r²SCAN+SOC predicts that neutral Ge on the Rh site (site 3 of 3) in Ge4Rh5Sr2 (Fmmm, #69) (cell size N_atoms = 33) has a D(E) averaged from about 0.4 eV below to about 0.4 eV above EF of 0.383 states/eV per atom.
rVV10 gives Al2GaTe3 (C2/m, #12) a ΔEf of -0.4 eV/atom.
optB88-vdW gives Al4Ir2Mn (R-3m, #166) (remark: doubtful: it includes the strain energy of another functional's geometry) a ΔEf of -0.7 eV/atom.
PET-OMat-S (machine-learned potential) gives a Zn-for-Al substitution in AgAlMg2Te4 (I-42m, #121) (on 1 of 5 sublattice sites) a substitution energy E_sub of 0.4 eV.
GGA-PBEsol gives a Bi-for-Sb substitution in Ge2SbSc4 (I-42d, #122) (on 1 of 4 sublattice sites) a D(E) averaged from about 0.4 eV below to about 0.4 eV above EF of 0.740 states/eV per atom.
HSE06 hybrid DFT gives a neutral native S interstitial in AgNi6S8 (R-3, #148) (30-atom host supercell, chemical potentials taken from the elemental phases) (remark: doubtful: it includes the strain energy of another functional's geometry) a defect formation enthalpy ΔHf of 1.6 eV.
DFT-LDA predicts that Mg3ZnPt6Si2 (R3m) has a D(E) averaged from about 0.4 eV below to about 0.4 eV above EF of 0.257 states/eV per atom.
r2SCAN meta-GGA predicts that MoPd4 (I4/m) has an a of 6.205 Å and a lattice parameter c of 3.846 Å.
r2SCAN meta-GGA gives cobalt sulfarsenide (P213, #198) a mean atomic volume of 14 Å³/atom. As measured, CoAsS (Pca21) has a volume of 14.51 Å³/atom (diffraction).
SOGGA predicts that the AuGaSr4(110) surface (P4/mmm, #123) (10.9 Å thin film) has a calculated VBM–CBM gap of 0.0 eV.
PBEsol+D3(BJ) gives a sheet of CuAsO2 (P-1) (1 layer) (remark: doubtful: it includes the strain energy of another functional's geometry) a ΔEf of -0.6 eV/atom.
r²SCAN+D3(BJ)-ATM+SOC predicts that InRu4Zn23 (Cmmm, #65) has a D(E) averaged from about 0.4 eV below to about 0.4 eV above EF of 0.349 states/eV per atom.
N12 predicts that a neutral native Zn interstitial in zinc metastannate (R32, #155) (40-atom host supercell, chemical potentials taken from the elemental phases) (remark: doubtful: it includes the strain energy of another functional's geometry) has a defect formation enthalpy ΔHf of 2.9 eV.
GGA-PBEsol predicts that the CoSSe(001) surface (P213, #198) (5.6 Å thin film) has a net spin moment of 0.3 μ_B/atom.
HSE06 hybrid DFT predicts that a neutral interstitial Li atom in uranium oxyselenide (P4/nmm, #129) (24-atom host supercell, chemical potentials taken from the elemental phases) (remark: doubtful: it includes the strain energy of another functional's geometry) has a defect formation enthalpy ΔHf of -0.3 eV.
PET-OMat-S (machine-learned potential) gives a neutral B vacancy in Y2Pd6B (Fm-3m) (36-atom cell, from the pure elements) a defect formation enthalpy ΔHf of -0.3 eV.
HSE06 hybrid DFT gives the AlRh2Sc3(101) surface (P4/mmm, #123) (12.3 Å thin film) a calculated VBM–CBM gap of 0.0 eV.
MS0 gives a thin (001)-oriented layer of Rh4Sr3Zn2 (~8 Å thick, indexed on the ordered crystal's axes, outermost Rh replaced by Pt) (remark: doubtful) a D(E) averaged from about 0.2 eV below to about 0.2 eV above EF of 0.652 states/eV per atom.
HSE06 hybrid DFT predicts that Al2Ir4MgZn (I4/mmm, #139) has a calculated VBM–CBM gap of 0.0 eV.
PET-OMat-S+D3(BJ) (machine-learned potential) predicts that AgGaP2S6 (C2, #5) has a mean atomic volume of 20 Å³/atom.
r2SCAN meta-GGA gives the Ge4Hf2Ti3(010) surface (P21/c, #14) (3.4 Å thin film) a D(E) averaged from about 0.2 eV below to about 0.2 eV above EF of 0.775 states/eV per atom.
r2SCAN meta-GGA gives the cubic zinc peroxide(110) surface (3.4 Å thin film) a calculated lowest direct bandgap of 2.273 eV.
r2SCAN meta-GGA gives a (010) film of Ti3V2C5 (about 8 Å thick, with Ta for the outermost Ti) a calculated VBM–CBM gap of 0.0 eV.
GGA-PBEsol predicts that neutral Br on the Hg site (site 3 of 3) in Br2Hg5O4 (Ibam, #72) (cell size N_atoms = 44) has an average outward displacement of the defect's nearest neighbors of -0.071 Å and a maximum host-atom displacement Δr_max of 0.310 Å.
DFT-LDA predicts that neutral Co on the Li site in Co2LiO4 spinel (cell size N_atoms = 28) has a D(E) averaged from about 0.4 eV below to about 0.4 eV above EF of 0.800 states/eV per atom, a spin polarization near the Fermi level of -34.95 %, a net μ_spin per cell of 5.789 μ_B and a largest on-site spin moment of 2.360 μ_B.
r²SCAN+rVV10 gives a Zn-for-Pt substitution in Fe4Pt (I4/m, #87) (on 1 of 5 sublattice sites) a D(E) averaged from about 0.4 eV below to about 0.4 eV above EF of 0.509 states/eV per atom, a spin polarization near the Fermi level of -44.83 %, a net μ_spin per cell of 58.2 μ_B and a largest on-site spin moment of 2.974 μ_B.
r2SCAN meta-GGA predicts that Al substituting for Si (next to 2 C) in SnSi3CGe3 (Pmm2) (8.33% Al) has a D(E) averaged from about 0.4 eV below to about 0.4 eV above EF of 0.115 states/eV per atom.
BLYP predicts that a Cl-for-S substitution (site 1 of 4) in GeInS4Y (P21, #4) (on 1 of 16 sublattice sites) (remark: doubtful) has a calculated largest spacing between adjacent energy levels near the Fermi level of 0.725 eV.
r2SCAN meta-GGA gives CdSe5Sn5Te (Cm, #8) a mean atomic volume of 28 Å³/atom.
GGA-PBEsol predicts that a P-for-Ge substitution (site 1 of 8) in Ge8Si3Sn (P3m1, #156) (on 1 of 32 sublattice sites) (remark: doubtful: the moment doesn't fit the electron count, so bands are partly filled on this k-mesh) has a net μ_spin per cell of 0.587 μ_B and a largest on-site spin moment of 0.032 μ_B.
MACE-MPA-0 (machine-learned potential) predicts that the Co2Sc3Zn(110) surface (P4/mmm, #123) (8.7 Å thin film) has a specific surface energy of 1.4 J m-2.
r2SCAN meta-GGA predicts that the RhScSi3(100) surface (Cmmm, #65) (7.8 Å thin film) has a D(E) averaged from about 0.2 eV below to about 0.2 eV above EF of 0.457 states/eV per atom.